Simulation summary

Q: What does GGA-PBE give for TiCr3O6 [R3] (+3% shear strain between [1-100] and [0001])?
A: The net magnetic moment is 0.20 μB/atom.

Task: estimate the GGA-PBEsol result for NiSi8Ti7 [Pm].
Answer: formation energy -0.72 eV/atom

Task: estimate the PET-OMat-S (machine-learned potential) result for HfTiB2 [P21/m] (+0.5% biaxial strain in the (001) plane).
Answer: volume 12.0 Å³/atom

Task: estimate the LDA result for BiIn2Sb [P4mm] (+1.2% biaxial strain in the (110) plane).
Answer: calculated band gap 0.00 eV

Task: estimate the LDA+SOC result for WRu [P4/mmm] (remark: doubtful: it includes the strain energy of another functional's geometry).
Answer: energy relative to the R-3m order -85.29 meV/atom

Task: estimate the MACE-MPA-0 (machine-learned potential) result for GaInS6Sc2 [R3].
Answer: formation energy -1.16 eV/atom

Q: What does GW (G0W0 from PBE) give for orthorhombic S2Si?
A: The calculated band gap is 4.36 eV.

Q: What does PET-OMAD-S (machine-learned potential) give for AsIn2N [P3m1]?
A: The volume is 21.4 Å³/atom.

Task: estimate the HSE06@PBE result for BaCO3 [R32].
Answer: calculated band gap 6.06 eV

Q: What does PET-MAD-S 1.6+D3(BJ) (machine-learned potential) give for zinc-blende TeZn?
A: The shear modulus (Hill average) is 24.40 GPa, the Young's modulus (Hill average) is 62.98 GPa, the elastic constant C11 is 70.84 GPa, the elastic constant C12 is 39.66 GPa and the elastic constant C44 is 32.96 GPa.
In experiments on TeZn (F-43m), the shear modulus is 23.5 GPa, the Young's modulus is 61.1 GPa, the C11 is 72.2 GPa (cubic), the C12 is 40.78 GPa (cubic, single crystal, 298 K) and the C44 is 31.1 GPa (cubic, single crystal, 298 K).

Task: estimate the GGA-PBEsol result for P2Zr [Pnma].
Answer: lattice constant a 6.419 Å, lattice constant b 3.476 Å, lattice constant c 8.724 Å, density 5.227 g/cm³ and mean distance to the nearest neighbour 2.579 Å
Experimentally, P2Zr (Pnma) has a = 6.505, b = 3.517, c = 8.757 Å (diffraction, on the paper's own axes) and a density of 5.098 g/cm³ (X-ray).

Task: estimate the MACE-MPA-0 (machine-learned potential) result for CrMnO6Ti2 [R3].
Answer: lowest optical phonon at the zone centre (negative if imaginary) -79.04 cm⁻¹

Task: estimate the MACE-MPA-0 (machine-learned potential) result for Fe2CoPd [Pmmm].
Answer: formation energy 0.02 eV/atom

Q: What does GGA-PBEsol give for Cd3S2Se [P3m1] (-1% uniaxial strain along [0001])?
A: The mean transverse strain is 0.314 %.

Q: What does SevenNet-0 (machine-learned potential) give for wurtzite AlN [P63mc]?
A: The bulk modulus is 194 GPa.
Experiment gives it a bulk modulus of 220 GPa (wurtzite).

Task: estimate the MACE-MPA-0 (machine-learned potential) result for Pd3Ru2PtSi3 [Amm2] (-1% biaxial strain in the (001) plane).
Answer: volume 14.1 Å³/atom